Simulation summary

crystal & space group & system & method & remark & result & measured \\
\hline
ordered Ge0.5Si0.5P & Cm & atomically thin sheet, 3-layer & HSE06@PBE & - & calculated band gap 1.00 eV & - \\
AgP2SbSe6 & C2 & atomically thin sheet, 2-layer & r2SCAN+rVV10 & - & ionisation energy 5.56 eV & - \\
CaTi2O4 & Cmcm & - & revPBE & - & heat of formation -2.90 eV/atom & - \\
K4P3 & Cmcm & - & PBE & - & atomic volume 31.0 Å^3/atom & volume = 29.86 Å³/atom (diffraction) \\
ordered Zr0.25Ti0.75O2 & C222 & hafnium on the titanium site (site 1 of 2), site fraction 1/9 & r²SCAN & doubtful: it includes the strain energy of another functional's geometry & substitution energy E_sub -1.56 eV & - \\
(110) GaP surface & - & 15.6 Å slab & HSE06@PBE & - & ionisation energy 5.74 eV & ionisation energy = 6.01 eV ((110) face) \\
(110) ordered Hf0.5Ti0.5O2 surface & Pmc2_1 & 10.7 Å slab & PBEsol & - & EA 4.30 eV & - \\
WMoS3Se & P3m1 & I substituting for Se, 1 in 4 & PBE+D3(BJ) & - & calculated largest eigenvalue gap in the neighborhood of the Fermi level 0.442 eV; calculated highest occupied to lowest unoccupied eigenvalue gap 0.000 eV & - \\
In5Sb3 & I4/mmm & - & r²SCAN & - & atomic volume 27.1 Å^3/atom & - \\
ordered In1.5Ga0.5O3 & R32 & - & PBE & doubtful: it includes the strain energy of another functional's geometry & heat of formation -1.58 eV/atom & - \\
CoNiCu2Al6 & P3m1 & - & LDA & - & near-Fermi-level density of states (DOS, window half-width ≈ 0.4 eV) 0.237 states/eV per atom & - \\
GeSiN2O & Cm & - & LDA & doubtful & directionally averaged hole effective mass (harmonic mean) 2.774 mₑ & - \\
rutile-type PdF2 & - & - & SevenNet-l3i5 (machine-learned potential) & - & heat of formation -1.13 eV/atom & formation enthalpy = -495 kJ/mol (at 298 K, by solution calorimetry) \\
FeAl & - & slab cut parallel to the (110) plane, t ≈ 8 Å, outermost Al atoms replaced with Ti & RPBE & - & net spin moment 0.34 μB/atom & - \\
antifluorite Li2S & Fm-3m & - & GW (G0W0 from PBEsol) & - & calculated band gap 4.94 eV & - \\
Rb2NaAgTi2O6 & C2 & - & HSE03 & - & calculated band gap 3.78 eV & - \\